When 9R-BaRuO3 (R-3m) (uniaxial strain ∥ [0001]: +0.8%) is calculated with PBEsol, the volume per atom is 13.5 Å³ per atom. In experiments on unstrained BaRuO3 (R-3m), the volume is 13.78 Å³/atom (diffraction).
We ran MACE-MPA-0 (machine-learned potential) on ordered Mg0.75Zn0.25O (Pm-3m) (uniaxial strain ∥ [111]: -1.5%) and found that its volume per atom is 9.7 Å³ per atom.
When Rb2NaRhI6 (P-3m1) is calculated with PET-MAD-S 1.6 (machine-learned potential), the volume per atom is 41.1 Å³ per atom.
When SBr (Aea2) (at a pressure of 2 GPa) is calculated with PET-OMat-S+D3(BJ) (machine-learned potential), the volume per atom is 24.8 Å³ per atom. In experiments on SBr (Aea2) at ambient pressure, the volume is 30.02 Å³/atom (diffraction).